Computed values

With DFT-PBEsol, we obtain for Sc<sub>3</sub>InN<sub>4</sub> (space group I4/mmm, tetragonal) (remark: without LO-TO splitting) a highest-frequency Γ mode without LO–TO splitting of 523 cm-1.
With DFT-PBE, we obtain for RbCdF3 (space group Pm-3m) (remark: without LO-TO splitting) a highest-frequency Γ mode without LO–TO splitting of 382 cm-1.
Calculations on Ca<sub>3</sub>Mg<sub>3</sub>N<sub>4</sub> (space group P2/m, monoclinic) with DFT-PBE (remark: without LO-TO splitting) yield a highest-frequency Γ mode without LO–TO splitting of 682 cm-1.
Calculations on In<sub>2</sub>PAs (space group P-4m2, tetragonal) (+2.25% uniaxial strain along [001]) with DFT-PBEsol (remark: without LO-TO splitting) yield a highest-frequency Γ mode without LO–TO splitting of 290 cm-1.
With SevenNet-0 (machine-learned potential), we obtain for HfGeSi<sub>2</sub>O<sub>8</sub> (space group C2/m, monoclinic) (remark: without LO-TO splitting) a highest-frequency Γ mode without LO–TO splitting of 867 cm-1.
Calculations on neodymium nickel carbide (NdNi3C) (space group #221) with SevenNet-l3i5 (machine-learned potential) (remark: without LO-TO splitting) yield a highest-frequency Γ mode without LO–TO splitting of 453 cm-1.
Calculations on Ni<sub>3</sub>Ag<sub>3</sub>Sn<sub>2</sub> (space group Pmm2, orthorhombic) with MACE-MPA-0 (machine-learned potential) (remark: without LO-TO splitting) yield a highest-frequency Γ mode without LO–TO splitting of 184 cm-1.
Calculations on Cd<sub>2</sub>ZnTe<sub>3</sub> (space group I-4m2, tetragonal) (-1% uniaxial strain along [001]) with DFT-PBEsol (remark: without LO-TO splitting) yield a highest-frequency Γ mode without LO–TO splitting of 173 cm-1.
With PET-OMat-S (machine-learned potential), we obtain for SnSi<sub>5</sub>C<sub>6</sub> (space group P3m1, trigonal) (at 6 GPa) (remark: without LO-TO splitting) a highest-frequency Γ mode without LO–TO splitting of 935 cm-1.
With SevenNet-l3i5 (machine-learned potential), we obtain for HfTaNiSi2 (space group I-4m2) (remark: without LO-TO splitting) a highest-frequency Γ mode without LO–TO splitting of 504 cm-1.
With MACE-MPA-0 (machine-learned potential), we obtain for In<sub>4</sub>GeO<sub>8</sub> (space group C2/m, monoclinic) (remark: without LO-TO splitting) a highest-frequency Γ mode without LO–TO splitting of 671 cm-1.
In experiments on Na2CO3 (C2/m), the highest zone-centre phonon is 1425 cm⁻¹ (film, 80 K, infrared absorption). With DFT-PBE, we obtain for Na2CO3 (space group C2/m) (+1.5% biaxial strain in the (001) plane) (remark: without LO-TO splitting) a highest-frequency Γ mode without LO–TO splitting of 1393 cm-1.
Measurements on unstrained RbF (Fm-3m) find a highest zone-centre phonon of 156 cm⁻¹ (far-infrared reflection). With DFT-PBE, we obtain for B1 rubidium fluoride (-1% biaxial strain in the (110) plane) (remark: without LO-TO splitting) a highest-frequency Γ mode without LO–TO splitting of 145 cm-1.
With DFT-PBEsol, we obtain for PbSnO3 (space group P4mm) (on the lattice of PbTiO3) (remark: without LO-TO splitting) a highest-frequency Γ mode without LO–TO splitting of 814 cm-1.
Calculations on scandium aluminate (ScAlO<sub>3</sub>) (space group R3c, rhombohedral) (at 2.5 GPa) with PET-MAD-S 1.6 (machine-learned potential) (remark: without LO-TO splitting) yield a highest-frequency Γ mode without LO–TO splitting of 740 cm-1.
Calculations on Sr2ZrTiO6 (space group P4/mmm) with DFT-PBEsol (remark: without LO-TO splitting) yield a highest-frequency Γ mode without LO–TO splitting of 816 cm-1.
Calculations on KGe<sub>3</sub>P<sub>3</sub> (space group Pmc2<sub>1</sub>, orthorhombic) with SevenNet-l3i5 (machine-learned potential) (remark: without LO-TO splitting) yield a highest-frequency Γ mode without LO–TO splitting of 337 cm-1.
Experiment gives InN (F-43m) a highest zone-centre phonon of 457 cm⁻¹ (film, Raman scattering). Calculations on indium nitride (InN) (-1.5% uniaxial strain along [0001]) with GFN1-xTB (tight binding) (remark: without LO-TO splitting) yield a highest-frequency Γ mode without LO–TO splitting of 434 cm-1.
With DFT-PBEsol, we obtain for InScN2 (space group R3m) (remark: without LO-TO splitting) a highest-frequency Γ mode without LO–TO splitting of 587 cm-1.
With DFT-PBEsol, we obtain for SrPbTi<sub>2</sub>O<sub>6</sub> (space group Pmm2, orthorhombic) (+2.4% biaxial strain in the (100) plane, other dimensions held) (remark: without LO-TO splitting) a highest-frequency Γ mode without LO–TO splitting of 654 cm-1.
Measurements on SnO2 (P42/mnm) find a highest zone-centre phonon of 782 cm⁻¹ (rutile, single crystal, B2g, Raman active). With DFT (LDA), we obtain for rutile tin dioxide (space group P4<sub>2</sub>/mnm, tetragonal) (remark: without LO-TO splitting) a highest-frequency Γ mode without LO–TO splitting of 755 cm-1.
Experimentally, Si0.75Ge0.25 (diamond-type random alloy, Fd-3m) has a highest zone-centre phonon of 502 cm⁻¹ (film, 300 K, Raman scattering). With DFT (r2SCAN), we obtain for GeSi<sub>3</sub> (space group P-4m2, tetragonal) (remark: without LO-TO splitting) a highest-frequency Γ mode without LO–TO splitting of 494 cm-1.
Calculations on frohbergite (iron ditelluride) with PET-OMat-S (machine-learned potential) (remark: without LO-TO splitting) yield a highest-frequency Γ mode without LO–TO splitting of 257 cm-1.
Calculations on ScInBN<sub>3</sub> (space group C2/m, monoclinic) with PET-OMat-S (machine-learned potential) (remark: without LO-TO splitting) yield a highest-frequency Γ mode without LO–TO splitting of 1772 cm-1.